* MnPtO4 in P-1: r2SCANh net magnetic moment μ 0.00 μB/atom
* ScMnPb in P63/mmc: HSE06 net magnetic moment μ 1.51 μB/atom
* Ti5Cu3 in P-4m2: vdW-DF net magnetic moment μ 0.09 μB/atom
* Fe2Co3Ge in P-3m1, uniaxial [0001] strain of -1%: PBEsol net magnetic moment μ 1.62 μB/atom
* CaNi4O8 in R-3m, under uniaxial strain of -1.5% in the [0001] direction, other dimensions fixed: r2SCAN net magnetic moment μ 0.15 μB/atom
* CrPt2Pd in P4/mmm: PBEsol net magnetic moment μ 0.65 μB/atom
* Fe7Al2 in P-3m1: PBEsol net magnetic moment μ 1.54 μB/atom
* La2CrCoO6 in R-3: mBEEF net magnetic moment μ 0.65 μB/atom
* Ca2VO4 in I4/mmm: TPSS net magnetic moment μ 0.12 μB/atom
* L12 Mn3Ge in Pm-3m, uniaxial [001] strain of -2.4%: WC net magnetic moment μ 1.72 μB/atom [experiment: unstrained Mn3Ge (D0_22, I4/mmm): saturation moment per atom 0.23 μB (298 K, composition Mn3.4Ge)]
* Mn3Al in Fm-3m: r2SCAN+rVV10 (remark: not the ground state) net magnetic moment μ 2.65 μB/atom
* CaNiC in P4_2/mmc, fixed CaNiN cell: HSE06 net magnetic moment μ 0.06 μB/atom
* D022 VPd3 in I4/mmm, +1.5% shear strain between [100] and [001]: PBEsol+SOC net magnetic moment μ 0.12 μB/atom
* Fe3Ga in Immm: TM net magnetic moment μ 1.77 μB/atom
* Fe2CoSi in I-4m2: HSE06 net magnetic moment μ 1.75 μB/atom [experiment: Fe2CoSi (F-43m): saturation moment per atom 1.22 μB (polycrystal, 5 K, SQUID magnetometry at 5 T)]
* Nb3CoAl3Ga2 in P-62m: PBEsol net magnetic moment μ 0.10 μB/atom
* CoNi3Mn2 in P2/m, fixed CoNi3Al2 cell: vdW-DF net magnetic moment μ 1.71 μB/atom
* TaFePtPd in I-4m2, +2% (001) biaxial strain: r2SCAN net magnetic moment μ 0.53 μB/atom
* KReCl6 in R-3: MS-B86bl net magnetic moment μ 0.25 μB/atom
* CoV2S6 in C2/m: MVS net magnetic moment μ 0.11 μB/atom
* ε-tricobalt nitride: HISS (remark: doubtful: the cell isn't fully relaxed) net magnetic moment μ 1.57 μB/atom
* MoRuNiAl in F-43m, fixed TiRuNiAl cell: r2SCAN net magnetic moment μ 0.33 μB/atom
* Ba2CrNbS4O2 in I4/mmm: LAK (remark: not the ground state) net magnetic moment μ 0.30 μB/atom
* ErPdSb in F-43m: PBEsol net magnetic moment μ 0.91 μB/atom